rhombohedral Fe1 Hf2 Re3 (R-3m, no. 166)
functional: optPBE-vdW
electronic density of states near the Fermi level (within about 0.2 eV): 0.911 states/eV per atom
electron spin polarization in an energy window around E_F: -15.82 %
maximum atom-resolved spin moment: 1.866 Bohr magnetons

hexagonal Hf3 Pt1 Sb2 Zr3 (P-62m, no. 189)
functional: GGA-PBEsol
volume per atom: 21.0 Å3/atom

GeSiO4 (P-421m), +1.6% biaxial strain in the (100) plane, other dimensions held
functional: GGA-PBEsol
mean nearest-neighbor separation: 1.813 angstrom
min. O–1NN distance: 1.796 angstrom
longest O–neighbour distance in the first coordination sphere: 1.912 angstrom

orthorhombic Au2 Cu1 (Cmmm, no. 65)
functional: GGA-PBEsol
theoretical band-gap energy: 0.00 eV

triclinic C3H5N9 (P-1, no. 2), (001) in-plane biaxial strain of -2%
functional: r²SCAN+D3(BJ)
theoretical E_g^dir: 3.649 eV

orthorhombic C1 Si1 (Pnnm, no. 58)
functional: GGA-PBEsol
polycrystalline shear modulus in the Voigt-Reuss-Hill approximation: 157.5 GPa
modulus of elasticity (Hill average): 376.4 GPa
ν_H: 0.195
polycrystalline longitudinal elastic wave velocity v_l: 11.64 km/s
polycrystalline transverse sound velocity: 7.166 km/s
experimental value: C1 Si1 (6H, P63mc): Poisson's ratio = 0.17; C1 Si1 (alpha, P63mc): shear modulus = 178 GPa (ceramic, 298 K, sintered, >98 wt% C1 Si1, bulk density 3.14-3.18 g/cm3); C1 Si1 (phase not stated): longitudinal speed of sound = 11.73 km/s (ultrasonic), transverse speed of sound = 7.54 km/s (ceramic, armour-grade tile, density 3.152 g/cm3, ultrasonic); C1 Si1 (α (mainly 6H), P63mc): Young's modulus = 453 GPa (ceramic, hot-pressed, Al-based sintering aid, ultrasonic wave speeds)

tetragonal Ag1 Al1 In1 Li1 S4 (I-4, no. 82)
functional: HSE06
theoretical band-gap energy: 3.01 eV

HfTa3Zr4 (Cmmm)
functional: MACE-MPA-0 (machine-learned potential)
polycrystalline shear modulus in the Voigt-Reuss-Hill approximation: 13.79 GPa
modulus of elasticity (Hill average): 39.41 GPa
ν_H: 0.429
polycrystalline longitudinal elastic wave velocity v_l: 3.229 km/s
polycrystalline transverse sound velocity: 1.137 km/s
elastic Debye temperature θ_D: 139.1 K

CoRhAl (P3m1)
functional: GGA-PBEsol
magnetic moment per atom: 0.58 Bohr magnetons per atom

tetragonal Cl4 F2 K2 Se1 (I4/mmm, no. 139)
functional: r²SCAN
hole effective mass (harmonic mean over directions): 1.612 m₀

trigonal Nb1 Pt3 S3 Se5 (P3m1, no. 156)
functional: GFN1-xTB (tight binding)
remark: doubtful: this method may have relaxed the cell to another structure than the given one
volume per atom: 16.8 Å3/atom

rhombohedral N7 Nb4 Ti3 (R-3m, no. 166)
functional: r²SCAN
electronic density of states near the Fermi level (within about 0.4 eV): 0.443 states/eV per atom

C12H11Cl3CoN6 (P-1), at 1 GPa
functional: r²SCAN+D3(BJ)
volume per atom: 11.0 Å3/atom
experimental value: C12H11Cl3CoN6 (P-1) at ambient pressure: volume = 11.87 Å³/atom (100 K, diffraction)

trigonal Cd2 S2 Te1 Zn1 (P3m1, no. 156), -1.5% [1-100] uniaxial strain
functional: HSE12s
theoretical band-gap energy: 0.45 eV

Nb2MoWS10 (P-4m2)
functional: PET-OMAD-S (machine-learned potential)
bulk modulus B_0: 52 GPa

monoclinic C7H11NO4 (P21, no. 4), under 1 GPa
functional: vdW-DF3-opt1
remark: doubtful
m_e*: 3.58 m₀